Calculated properties

LaSeS [P2_1/c]
functional: r2SCAN
calculated least direct gap: 1.21 eV

InSbTe [Pnma]
functional: HSE06
calculated least direct gap: 1.02 eV
calculated band gap with spin-orbit coupling: 0.89 eV

Cu2MgSiTe4 [I-42m]
functional: HSE06
calculated least direct gap: 1.64 eV
calculated band gap with spin-orbit coupling: 1.34 eV

Cu16Sr7RaSi8Se32 [I222]
functional: r2SCANh
calculated least direct gap: 1.98 eV
density: 5.00 g/cm³
energy above competing phases: 28 meV/atom

wurtzite-derived zinc antimony nitride [Cmc2_1]
functional: HSE06
calculated least direct gap: 1.51 eV
calculated band gap with spin-orbit coupling: 1.51 eV
measured: Zn2SbN3 (alloy, P63mc): band gap 1.55 eV (film, 4.25 K, near-band-edge photoluminescence)

SnTl6Br8 [R-3]
functional: HSE06
calculated least direct gap: 3.28 eV
calculated band gap with spin-orbit coupling: 2.99 eV

Ga2Sr3P4 [C2/c]
functional: HSE06
calculated least direct gap: 1.88 eV
calculated band gap with spin-orbit coupling: 1.78 eV

SnSr4N4 [P-1]
functional: HSE06
calculated least direct gap: 1.76 eV
calculated band gap with spin-orbit coupling: 1.67 eV